When PbMgBr2I2 in Pmm2, No. 25 (fixed CdMgBr2I2 cell) is calculated with vdW-DF-cx, the calculated band gap is 2.0 eV.
When SrScCuS3 in Cmcm (on the lattice of SrLuCuS3) is calculated with HSEsol, the calculated band gap is 2.0 eV. When unstrained SrScCuS3 (Cmcm) is measured, the band gap is 2.24 eV (powder, diffuse reflectance).
When Zr5TiN6 in C2/m, No. 12 is calculated with DFT-PBE, the calculated band gap is 0.0 eV.
We ran GW (G0W0@PBE) on tin dioxide (SnO2) in I-42d, No. 122 and found that its calculated band gap is 4.3 eV. Measurements on SnO2 (P42/mnm) find a band gap of 3.6 eV (n-type).
When Sr2ZrHfO6 in I4/m is calculated with HSE06@PBE, the calculated band gap is 5.8 eV.
We ran HSE06@PBE on tungsten diselenide (WSe2) in P63/mmc, No. 194 (fixed WS2 cell) and found that its calculated band gap is 1.0 eV. Experiment gives unstrained WSe2 (layer-type, P63/mmc) a band gap of 1.2 eV.
When Li2ZrWO6 in R3, No. 146 is calculated with GW (G0W0@PBEsol), the calculated band gap is 4.6 eV.
When zincblende aluminum arsenide (-1.5% isotropic strain within the (001) plane) is calculated with PBEsol0, the calculated band gap is 2.6 eV. Measurements on unstrained AlAs (F-43m) find a band gap of 2.16 eV (298 K).
We ran DFT-PBE on Ag6InSi in P4/mmm, No. 123 (+1.5% isotropic strain within the (001) plane) and found that its calculated band gap is 0.0 eV.
When MgZrCSe in P3m1, No. 156 is calculated with r2SCAN+SOC, the calculated band gap is 1.2 eV.
When HfZrO4 in P-4m2 (+1.6% biaxial strain in the (110) plane) is calculated with DFT-r2SCAN, the calculated band gap is 4.8 eV.
We ran optB88-vdW on cubic vanadium carbide (at 20 GPa) and found that its calculated band gap is 0.0 eV. Experimentally, VC (NaCl type, Fm-3m) at ambient pressure has a band gap of 0 eV (a metal, no gap).
When NbBSi2 in R3m, No. 160 (+3% isotropic strain within the (0001) plane) is calculated with DFT-PBEsol, the calculated band gap is 0.0 eV.
When ordered W0.625Mo0.375 in P2, No. 3 is calculated with LAK, the calculated band gap is 0.0 eV.
When W3Mo2Si10 in C2/m (+0.5% uniaxial strain along [001]) is calculated with DFT-PBEsol, the calculated band gap is 0.0 eV.
When MgGeAs2 in I-42d (on the lattice of MgSiAs2) is calculated with WC, the calculated band gap is 0.8 eV.